Calculated properties

HfCu4Ga in F-43m; DFT (r2SCAN); e-ph coupling constant: 0.924; mean free path of electrons at 300 K: 2.405 nm
Ga2BP3 in I-4m2, in the Al2BP3 lattice; DFT-PBEsol; CBM effective mass: 0.33 m_e
LaGaSe2 in Pmn21; DFT (r2SCAN); atomic volume: 25 A^3/atom
Pd3Se2 in R32, at 5 GPa; DFT (r2SCAN) (remark: without LO-TO splitting); maximum zone-center phonon frequency (no LO-TO splitting): 234 cm-1
CoPt2NiAl4 in Cmmm; DFT (r2SCAN); theoretical density: 9.871 g/cc; avg. NN distance rNN: 2.522 Å; lattice parameter along the a axis: 6.059 Å; unit-cell parameter b: 12.01 Å; cell length c: 2.846 Å; average Co-site bond length (14 nearest neighbors): 2.685 Å
HfVW2 in F-43m; DFT (r2SCAN); bulk resistivity at room temperature: 15 μΩ cm
CdNiC2O6 in R-3, +2% biaxial strain in the (0001) plane; hybrid DFT (HSE06); out-of-plane strain normal to (0001): -2.266 %
SrCuSeF in P4/nmm, ε_[110] = -2%, uniaxial; HISS; computed smallest direct gap: 2.972 eV; E(ε) − E(0): 1.586 meV per atom; longitudinal stress in uniaxial tension (+) or compression (−): -1.403 GPa; vs lab value: SrCuSeF (P4/nmm): optical gap 2.8 eV (at an unstated temperature, by optical transmission, on a film)
InAuI2 in C2/m; AM05; computed smallest direct gap: 1.198 eV
Ti6RhNi in Pm-3; r2SCAN+rVV10; formation energy per atom: -0.3 eV/atom
Nb2Mo2CN3 in P3m1; optB88-vdW; DOS within ~0.2 eV of EF: 0.271 states/eV per atom
Mg3Zn3S2Te3Se in Cm; DFT-PBEsol; bulk modulus B0: 50 GPa
Cd2SnSiAsSb3 in P1; r2SCAN+rVV10; CBM effective mass: 0.03 m_e
Zn4Pt2InAl in P-6m2; DFT (r2SCAN); DOS within ~0.2 eV of EF: 0.230 states/eV per atom
strontium tin oxide in R-3c; SevenNet-0 (machine-learned potential); formation energy per atom: -2.3 eV/atom
CaPb2SnTe4 in P2/m; DFT (r2SCAN); lattice parameter along the a axis: 7.924 Å; unit-cell parameter b: 4.567 Å; cell length c: 7.926 Å; theoretical density: 6.652 g/cc; avg. NN distance rNN: 3.215 Å; ∠(a, c) of the conventional cell: 109.4 degrees
Li2LaBiTe4 in P2/m; rMS-RPBEl; direction-averaged hole mass mh (harmonic mean): 0.292 m_e
RbKAuAs in P21/m; DFT-PBEsol; formation energy per atom: -0.5 eV/atom
In3Sc2Au2Zn in P-4m2, in the Mg3Sc2Au2Zn lattice; DFT (r2SCAN); avg. NN distance rNN: 2.864 Å; average In-site bond length (14 nearest neighbors): 3.090 Å
Cu2ZnSnS4 in I-42m, +1.5% uniaxial strain along [100]; DFT (r2SCAN); E(ε) − E(0): 0.740 meV per atom; longitudinal stress in uniaxial tension (+) or compression (−): 0.807 GPa
ZrAg3 in P63/mmc; optB86b-vdW; DOS within ~0.2 eV of EF: 0.848 states/eV per atom
InGa2P2Sb in Imm2, -1.5% uniaxial strain along [010]; DFT (LDA); atomic volume: 24 A^3/atom
Na2TiTeO6 in Fm-3m; hybrid DFT (HSE06); atomic volume: 11 A^3/atom
CaNi2PtAl2 in Cmmm; DFT-PBEsol; computed band gap: 0.0 eV